RbKCl<sub>2</sub> (space group Fm-3m)
functional: PBEsol
volume: 27.8 Å³/atom

AuRhCu<sub>2</sub> (space group P4/mmm)
functional: HISS
remark: doubtful: it relaxed to a cell whose proportions differ from the given one's by over 8%
volume: 13.6 Å³/atom

Fe2P-type Pd<sub>2</sub>Ge, +2% biaxial strain in the (0001) plane
functional: r2SCAN
volume: 15.1 Å³/atom

CaLa<sub>2</sub>TiO<sub>6</sub> (space group R-3)
functional: r2SCANh
volume: 13.5 Å³/atom

MgCuAl (space group Imma)
functional: EAM (force field)
volume: 16.8 Å³/atom

TaRh<sub>2</sub>Ga (space group P4/mmm)
functional: PET-MAD-S 1.6 (machine-learned potential)
volume: 14.6 Å³/atom

ZnAg (space group I41/amd)
functional: r2SCAN+SOC
volume: 15.6 Å³/atom
measured: ZnAg (Pm-3m): volume 15.72 Å³/atom (diffraction)

Ga3NSb2 (space group I-4m2)
functional: r2SCAN
volume: 21.9 Å³/atom